Calculated properties

Compound	Space group	System	Functional	Remark	Result	experimental value
ordered WSe0.75Te1.25	P3m1	-	rev-vdW-DF2	doubtful	lattice constant c 27.48 Å	-
InSc4Y2N7	R3m	(11-20)-plane biaxial strain: +2%	DFT (PBE)	-	lattice constant c 57.29 Å; density 5.193 g/cm³; mean distance to the nearest neighbour 2.329 Å; shortest distance from N to its first shell of neighbours 2.283 Å; longest distance from N to its first shell of neighbours 2.443 Å; strain normal to the (11-20) plane -0.976 %	-
CdBeNF	P3m1	at p = 5 GPa	DFT (PBEsol)	-	lattice constant c 5.326 Å; density 4.886 g/cm³; mean distance to the nearest neighbour 1.788 Å	-
NaLaHf2O6	P4/mmm	at 12 GPa	DFT (PBE)	doubtful	lattice constant c 8.146 Å	-
NbOCl3	P-421m	+2.4% uniaxial strain along [100]	r2SCAN+D3(BJ)	-	lattice constant c 3.878 Å; density 3.088 g/cm³; mean distance to the nearest neighbour 2.135 Å; shortest distance from Nb to its first shell of neighbours 1.783 Å; longest distance from Nb to its first shell of neighbours 1.783 Å; mean transverse strain -0.618 %	unstrained NbOCl3 (P-421m): a = 10.896, c = 3.948 Å (X-ray diffraction); unstrained NbOCl3 (P42/mnm): density 3.05 g/cm³
VFeSr2O6	P4/mmm	-	DFT (PBEsol)	doubtful	lattice constant c 7.619 Å	-
Sn3Ge4C	P3m1	(10-10)-plane biaxial strain: -1.5%	DFT (PBE)	-	lattice constant c 13.47 Å; density 5.619 g/cm³; mean distance to the nearest neighbour 2.398 Å; shortest distance from Ge to its first shell of neighbours 2.026 Å; longest distance from Ge to its first shell of neighbours 2.661 Å; strain normal to the (10-10) plane 0.952 %	-
NbTi2C2N	I4mm	uniaxial [100] strain of -3%	DFT (PBEsol)	-	lattice constant c 13.02 Å; density 6.295 g/cm³; mean distance to the nearest neighbour 2.115 Å; shortest distance from N to its first shell of neighbours 2.111 Å; longest distance from N to its first shell of neighbours 2.228 Å; mean transverse strain 0.721 %	-
ZrNb5N6	R32	+4.5% biaxial strain in the (10-10) plane	DFT (r2SCAN)	-	lattice constant c 17.45 Å; density 7.652 g/cm³; mean distance to the nearest neighbour 2.236 Å; shortest distance from Nb to its first shell of neighbours 2.216 Å; longest distance from Nb to its first shell of neighbours 2.331 Å; strain normal to the (10-10) plane -2.470 %	-
Se (elemental selenium)	R-3	-	r2SCAN+D3(BJ)	doubtful	lattice constant c 4.482 Å	a = 11.36, c = 4.43 Å (rhombohedral)
ZrSiSe (zirconium silicon selenide)	P4/nmm	-	DFT (PBEsol)	doubtful	lattice constant c 8.312 Å	c = 8.365 Å (tetragonal)
ordered Hg0.5Zn0.5Se0.5Te0.5	R3m	(10-10)-plane biaxial strain: -2%	DFT (r2SCAN)	-	lattice constant c 20.79 Å; density 6.918 g/cm³; mean distance to the nearest neighbour 2.537 Å; shortest distance from Se to its first shell of neighbours 2.421 Å; longest distance from Se to its first shell of neighbours 2.673 Å; strain normal to the (10-10) plane 1.939 %	-
NbZrSr2O6	I4/m	(100)-plane biaxial strain: -2.4%	DFT (PBE)	-	lattice constant c 8.087 Å; density 5.648 g/cm³; mean distance to the nearest neighbour 2.137 Å; shortest distance from O to its first shell of neighbours 1.989 Å; longest distance from O to its first shell of neighbours 2.107 Å; strain normal to the (100) plane 2.107 %	-
hcp Fe	P63/mmc	+0.75% biaxial strain in the (10-10) plane	DFT (PBE)	doubtful	lattice constant c 3.914 Å; density 9.025 g/cm³; mean distance to the nearest neighbour 2.417 Å; shortest distance from Fe to its first shell of neighbours 2.417 Å; longest distance from Fe to its first shell of neighbours 2.477 Å; strain normal to the (10-10) plane -0.439 %	unstrained Fe (α (bcc), Im-3m): density 7.86 g/cm³
TiCuO2	R-3m	(0001)-plane biaxial strain: +4.5%	DFT (PBEsol)	-	lattice constant c 17.38 Å; density 5.120 g/cm³; mean distance to the nearest neighbour 1.894 Å; shortest distance from O to its first shell of neighbours 1.842 Å; longest distance from O to its first shell of neighbours 2.050 Å; strain normal to the (0001) plane -2.813 %	-
TiB12C2	R-3m	-	DFT (PBEsol)	doubtful	lattice constant c 12.82 Å; mean distance from the Ti site to its 2 nearest neighbours 1.932 Å	-